1. tetragonal Ag-Ni-Ga compound AgNi2Ga (P4/mmm): PET-OMat-S (machine-learned potential) E_form -0.09 eV per atom
2. tetragonal Fe-Co-Pt-Ni compound Fe2Co2PtNi (P4/mmm): r2SCAN DOS within ~0.2 eV of EF 0.668 states/eV per atom, spin polarisation near the Fermi level -62.86 %, largest atomic spin magnetic moment 3.077 Bohr magnetons
3. rhombohedral cerium titanium aluminum oxide Ce2TiAlO6 (R-3): MACE-MPA-0 (machine-learned potential) (remark: doubtful: the cell is unstable against strain in DFT) elastic stiffness constant C44 69.83 GPa, Voigt-Reuss-Hill Poisson ratio ν_VRH 0.347, polycrystalline P-wave velocity 6.326 km/s, aggregate shear-wave velocity VS 3.063 km/s, Debye temperature from elastic wave velocities 454.0 K
4. tetragonal Hf-Nb-Pt compound HfNb2Pt (P4_2/mmc): r2SCAN E_form -0.52 eV per atom
5. tetragonal W-Ir-In compound WIr2In (P4/mmm): HSE06 (remark: without LO-TO splitting) highest Γ-point phonon frequency 211 cm^-1
6. monoclinic Ba4P2FBr (P2/m): mTASK (remark: doubtful) mh* (harmonic average over directions) 3.151 m_0
7. cubic Mg-Hf-Zn compound MgHfZn2 (Fm-3m), using the MgTiZn2 cell parameters: TPSS DOS within ~0.2 eV of EF 0.256 states/eV per atom, Fermi velocity averaged over the Fermi surface 6.261 10⁵ m/s
8. Ti2Sn3S7Se3 (P3m1), -0.75% uniaxial strain along [11-20]: SCAN+rVV10 (remark: doubtful: the cells may differ in a second way, such as a distortion that only some of them made, so their differences needn't come from the stated change) calculated bandgap energy 0.36 eV
9. chalcopyrite CdSnAs2 (I-42d), -0.5% equibiaxial strain in (100): r2SCAN calculated bandgap energy 0.00 eV; vs experiment: unstrained CdSnAs2 (I-42d): band gap 0.26 eV
10. rhombohedral indium aluminum nitride In2Al3N5 (R3m), +2% equibiaxial strain in (0001): PBEsol (remark: without LO-TO splitting) highest Γ-point phonon frequency 802 cm^-1
11. orthorhombic scandium titanium telluride Sc2TiTe4 (Cmmm): r2SCAN lowest ω_opt(Γ) (< 0 if imaginary) 39.29 cm^-1
12. triclinic cesium magnesium beryllium fluoride CsMgBeF5 (P1): PBEsol average volume per atom 18.3 Å³/atom
13. hexagonal cesium zinc antimonide CsZnSb (P-6m2): HSE06 E_form -0.47 eV per atom
14. orthorhombic HgMg3Te2Se2 (Cmm2): LDA (remark: doubtful: it includes the strain energy of another functional's geometry) E_form -0.79 eV per atom
15. cubic Ti-Rh compound Ti2Rh (Fd-3m): PET-OMat-S (machine-learned potential) average volume per atom 15.3 Å³/atom
16. L12 TiCo3 (Pm-3m), -3.6% biaxial strain in the (111) plane: PBEsol calculated bandgap energy 0.00 eV
17. rhombohedral Mg2BiSbO6 (R-3): PBEsol Debye temperature from elastic wave velocities 502.5 K
18. tetragonal magnesium scandium tin nitride MgSc2SnN4 (I-42m): evGW0@r2SCAN calculated bandgap energy 3.30 eV
19. trigonal BaFeAsO6 (P312): HSE06 (remark: not the ground state) E_form -1.64 eV per atom
20. tetragonal CuAlSiSe4 (I-4): HSE12 average volume per atom 22.9 Å³/atom
21. cubic magnesium gold arsenide Mg2AuAs (Fm-3m): vdW-DF average volume per atom 19.9 Å³/atom
22. MgZrRhAl (F-43m): mBJ calculated direct gap Eg,dir 1.040 eV
23. rhombohedral calcium tungsten oxide CaWO3 (R-3c): HSE06 calculated bandgap energy 0.00 eV
24. tetragonal In2B2P3As (P-4m2): TPSS (remark: doubtful: it includes the strain energy of another functional's geometry) E_form 0.12 eV per atom